DFT results

Task: estimate the r²SCAN+rVV10 result for Sn2SeS (Pmc21).
Answer: shear modulus 21 GPa and Young's modulus 51 GPa

Q: What does DFT (r2SCAN) give for the (100) surface of CsAuGe2Cl6 (Pa-3)?
A: The surface energy is 0.07 J/m2.

Task: estimate the DFT (r2SCAN) result for Zn₂Sb₃As (P4₁, #76) (temperature: 300).
Answer: lattice thermal conductivity along c at 300 K by the Boltzmann equation in r2SCAN 4.75 W/(m K)

Q: What does DFT (r2SCAN) give for the (010) face of Ti₄Nb₂GaAlH₂ (C2, #5)?
A: The surface energy is 1.89 J/m2.

Q: What does r²SCAN+rVV10 give for the (01-12) surface of LiVO3 (R3c)?
A: The surface energy is 0.96 J/m2.

Q: What does DFT (r2SCAN) give for ZrTi₄C₅ (I4/m, #87)?
A: The bulk modulus is 251 GPa.

Task: estimate the DFT (r2SCAN) result for SrAlSn (P6₃/mmc, #194).
Answer: formation energy -0.53 eV/atom

Task: estimate the r²SCAN with the gap of HSE06, with independent particles result for GeSi6Se12S2 (I-4) (gap: HSE06, wavelength: 190, period: 100, width: 30, height: 150).
Answer: film's refractive index n at 190 nm 2.26 and film's extinction coefficient k at 190 nm 1.21

Task: estimate the Boltzmann equation in the hybrid HSE06, with Si's mass set to 72.6 result for SnGeSi₂ (I4̄2d, #122) (temperature: 300, mass of: Si, mass: 72.6).
Answer: share of the lattice thermal conductivity that is tunnelling between modes at 300 K by the Boltzmann equation in HSE06, with one element's mass changed 0.78 %, share of the heat-carrying phonons' scattering that is by four-phonon collisions at 300 K by the Boltzmann equation in HSE06, with one element's mass changed 6.2 %, free path beyond which half of the heat is carried at 300 K by the Boltzmann equation in HSE06, with one element's mass changed 405.3 nm, lattice thermal conductivity along a at 300 K by the Boltzmann equation in HSE06, with one element's mass changed 35.68 W/(m K), lattice thermal conductivity along b at 300 K by the Boltzmann equation in HSE06, with one element's mass changed 35.68 W/(m K) and lattice thermal conductivity along c at 300 K by the Boltzmann equation in HSE06, with one element's mass changed 32.55 W/(m K)

Task: estimate the DFT (r2SCAN) result for CaZn3O4 (Pmn21).
Answer: shear modulus 31 GPa and Young's modulus 86 GPa

Task: estimate the a learned potential, harmonic, on a structure that the potential relaxed and DFT didn't result for Ni₈BeGe₃ (Pm, #6) (element: Be).
Answer: lowest optical phonon at Γ (negative if imaginary) by a learned potential 94 cm⁻¹, highest phonon at Γ without the LO shift by a learned potential 445 cm⁻¹, lowest phonon among the waves that double the cell (negative if imaginary) by a learned potential 51 cm⁻¹, most imaginary phonon (negative, or 0 if there is none) by a learned potential 0 cm⁻¹, top of the phonon spectrum by a learned potential 452 cm⁻¹ and mean phonon frequency by a learned potential 210 cm⁻¹

Task: estimate the r²SCAN+rVV10 result for BaLaThCu₂AuBi₄ (Cc, #9).
Answer: density 10.35 g/cm³ and cohesive energy 4.22 eV/atom

Q: What does hybrid DFT (HSE06) give for ZnGa2SnAs4 (I-4)?
A: The formation energy is -0.35 eV/atom.

Q: What does DFT (r2SCAN) give for the (0001) face of Sc₃S₄ (R3̄m, #166)?
A: The surface energy is 0.03 J/m2.

Task: estimate the hybrid DFT (HSE06) result for Sr₃PbO₄ (Pm3̄m, #221).
Answer: complexity factor of the holes in HSE06 0.9, hole mass in HSE06, in the lightest direction 0.15 mₑ, hole mass in HSE06, in the heaviest direction 0.15 mₑ, assured complexity factor of the holes in HSE06 0.9 and assured density-of-states mass of the holes in HSE06 0.14 mₑ

Q: What does r²SCAN's bands fitted to HSE06's (with spin-orbit coupling) give for Na₂ZnPbSn₄ (Cc, #9)?
A: The band gap of the bands used, in HSE06 with spin-orbit coupling is 0.32 eV.

Q: What does DFT (r2SCAN) give for GdLuO₃ (R3c, #161)?
A: The bulk modulus is 149 GPa.

Q: What does DFT (r2SCAN) give for KPo4Te3 (Pm-3m)?
A: The width of the clear window above the lowest plasmon is 0.75 eV, the width of the hyperbolic range of photon energy is 0.00 eV, the chroma C* is 1, the lightness L* is 98, the redness a* is 0.00 and the yellowness b* is 1.

Q: What does DFT (r2SCAN) give for the (011̄2) face of Ti₃Mo₄C₇ (R3̄m, #166)?
A: The surface energy is 2.83 J/m2.

Q: What does r²SCAN+U give for Lu₂MoO₆ (P2/c, #13)?
A: The formation energy is -3.14 eV/atom.

Task: estimate the DFT (r2SCAN) result for V₃O₄ (I4₁32, #214).
Answer: shear modulus 83 GPa and Young's modulus 214 GPa

Task: estimate the Meep, on r²SCAN+U with the gap of HSE06 result for Ni₄TaNb₄Sb₃O₂₄ (P1, #1) (gap: HSE06, wavelength: 193, period: 100, width: 30, height: 150).
Answer: wire grid's extinction ratio at 193 nm 47.1 dB and wire grid's transmittance at 193 nm 27 %

Q: What does DFT (r2SCAN) give for Os₂TiAl (Fm3̄m, #225)?
A: The formation energy is -0.66 eV/atom.

Task: estimate the isotropic Eliashberg theory in r²SCAN result for Mg₂TiN₂ (P3̄m1, #164) (spin-orbit: if heavy).
Answer: superconducting temperature by isotropic Eliashberg theory in r2SCAN, with any correction for spin-orbit coupling 0.3 K

Task: estimate the DFT (r2SCAN) result for Sc₂SnN (P6₃/mmc, #194).
Answer: phonon-limited resistivity at 300 K along the best direction in r2SCAN 12.78 μΩ cm, ratio of the highest to the lowest resistivity by direction in r2SCAN 4.54, phonon-limited resistivity at 77 K by Ziman's formula in r2SCAN 1.80 μΩ cm, rise of the phonon-limited resistivity with temperature at 300 K in r2SCAN 0.412 % per K, Drude lifetime of the electrons at 300 K in r2SCAN 17.8 fs and plasma energy in r2SCAN 3.99 eV

Task: estimate the DFT (r2SCAN) result for Hf₆O (P3̄1c, #163).
Answer: density 13.28 g/cm³, energy above competing phases -20 meV/atom, cohesive energy 6.72 eV/atom and states at Fermi level 0.41 per eV per atom

Q: What does G0W0 with spin-orbit coupling give for Y₂Mo₄O₁₅ (P2₁/c, #14)?
A: The calculated band gap is 5.75 eV.
When Y2Mo4O15 (P21/c) is measured, the optical gap is 3.5 eV (roughly, from a Tauc plot for an indirect gap, at an unstated temperature, by diffuse reflectance, on a powder).

Q: What does DFT (r2SCAN) give for the (10-11) surface of Pt5Al2O4 (R3m)?
A: The surface energy is 1.62 J/m2.

Q: What does DFT (r2SCAN) give for ReBO₄ (I4₁/amd, #141)?
A: The density is 8.21 g/cm³, the energy above competing phases is 313 meV/atom and the cohesive energy is 5.93 eV/atom.

Q: What does r²SCAN+U give for Cd₃MnO₄ (Cmmm, #65)?
A: The shear modulus is 55 GPa and the Young's modulus is 147 GPa.

Q: What does DFT (r2SCAN) give for TiVC (I4̄2d, #122)?
A: The bulk modulus is 219 GPa.

Task: estimate the HSE06 with spin-orbit coupling result for CsBi(CO₃)₂ (P1̄, #2).
Answer: valley splitting of the valence edge in HSE06 0.000 meV, share of Rashba's pattern in the conduction edge's spins in HSE06 0.00 % and share of Rashba's pattern in the valence edge's spins in HSE06 0.00 %